Crystal, Symmetry, Case, Functional, Remark, Result, expt.
Mg5GeSb2, R-3m, -, r²SCAN+rVV10, -, electron density-of-states effective mass 0.48 m₀; electron effective mass in the lightest direction 0.19 m₀; largest principal value of the conduction-band effective mass tensor 0.21 m₀; splitting between the lowest and next conduction bands at the conduction band minimum 0.35 eV; valence-band DOS effective mass 0.50 m₀; lowest hole effective mass in any crystal direction 0.12 m₀, -
lithium palladium copper hydride Li2PdCuH, "P4/mmm, no. 123", -, DFT-r2SCAN, -, cell volume per atom 11 A^3/atom, -
CuGaGeTe4, I-4, -, "r²SCAN+rVV10 with independent particles and HSE06's gap, where absorption reaches 1 per μm", "by direct transitions alone, 0.47 eV above the indirect gap", photon energy at which the absorption coefficient reaches 1 μm⁻¹ 1.26 eV, -
cesium zirconium oxide Cs2ZrO3, "Cmcm, no. 63", -, r²SCAN+rVV10, -, ΔHf -2.7 eV per atom, -
Cs2Mg(TeO3)2, "R-3m, no. 166", start: r²SCAN, GW (G0W0@r²SCAN), -, theoretical band gap 6.3 eV, -
SrHg(SCN)4, "I222, no. 23", -, "r²SCAN, of the electrons alone, at long wavelengths", -, RI 1.828; optical anisotropy Δn 0.426, -
KHF2, "Pnnm, no. 58", -, DFT-r2SCAN, -, cell volume per atom 16 A^3/atom, KHF2 (I4/mcm): volume 13.68 Å³/atom (diffraction)
cubic perovskite CsCaCl3, "Pm-3m, no. 221", -, DFT-HSE06, -, theoretical smallest direct gap 6.98 eV, -
MgMo2Si4, I4/mmm, -, DFT-r2SCAN, -, magnetization M 0.0 μB per atom, -
SnP2S7, C2, -, the Bethe-Salpeter equation (on r²SCAN's bands), -, Bethe-Salpeter binding energy Eb of the first singlet exciton 0.578 eV; E(S1) − E(T1) 127.5 meV, -
PtGaSe, P21/c, -, DFT-HSE06, -, magnetization M 0.0 μB per atom, -
ScB3O6, "Ibam, no. 72", -, r²SCAN+rVV10, -, ΔHf -2.9 eV per atom, -
Cd2ZnGe3O9, "P-3, no. 147", -, DD-r²SCANH with spin-orbit coupling, -, theoretical band gap 4.7 eV, -
zircon-type ScPO4, "I41/amd, no. 141", gap: HSE06, the Bethe-Salpeter equation (on r²SCAN's bands), -, Bethe-Salpeter binding energy Eb of the first singlet exciton 1.246 eV; energy offset ΔE of the lowest optically bright exciton from the lowest singlet state 80 meV; E(S1) − E(T1) 14.1 meV, -
ZrPdIn, P-62m, -, r²SCAN+rVV10, -, maximum plasma frequency 3.84 eV; ratio of the largest to the intermediate principal plasma frequency 4.3, -
molybdenum copper beryllium boride MoCuBeB2, "I-4m2, no. 119", -, DFT-r2SCAN, -, ΔHf -0.2 eV per atom, -